Computed values

Al2CS (space group R3m), (11-20) surface, 6.9 Å film; r²SCAN; theoretical band-gap energy 1.4 eV
gallium nitride (GaN); PBEsol; theoretical band-gap energy 1.9 eV; vs expt.: band gap = 3.44 eV (wurtzite, 300 K)
AlGa2In3P6 (space group #5), (100) facet, d_slab = 18.0 Å; HSE06@PBE; theoretical band-gap energy 1.9 eV
AlGaInSb3 (space group #156), (11-20) facet, d_slab = 4.4 Å; PBEsol; theoretical band-gap energy 1.1 eV
Mg3PAs (space group #67); HSE06; theoretical band-gap energy 1.1 eV
gallium phosphide (GaP), (110) facet, d_slab = 7.8 Å; HSE06@PBE; theoretical band-gap energy 2.0 eV; vs expt.: bulk GaP (F-43m): band gap = 2.26 eV (approximate)
FeLiSSe (space group #156), (11-20) facet, d_slab = 3.5 Å; r²SCAN (remark: doubtful); theoretical band-gap energy 0.0 eV
W2Co2BP (space group Pmn21); LDA; theoretical band-gap energy 0.0 eV
lanthanum scandate (LaScO3) (space group #156); PBE; theoretical band-gap energy 3.5 eV; vs expt.: LaScO3 (Pnma): band gap = 6.0 eV (onset of optical conductivity)
CuAl3 (space group Pm-3m), (111) surface, 11.2 Å film; PBEsol; theoretical band-gap energy 0.0 eV
KCl, (110) film, about 11 Å thick, with Ag for the outermost K; RPBE; theoretical band-gap energy 2.4 eV
ordered InSe0.5S0.5, two-dimensional (2D) nanosheet; HSE06; theoretical band-gap energy 2.4 eV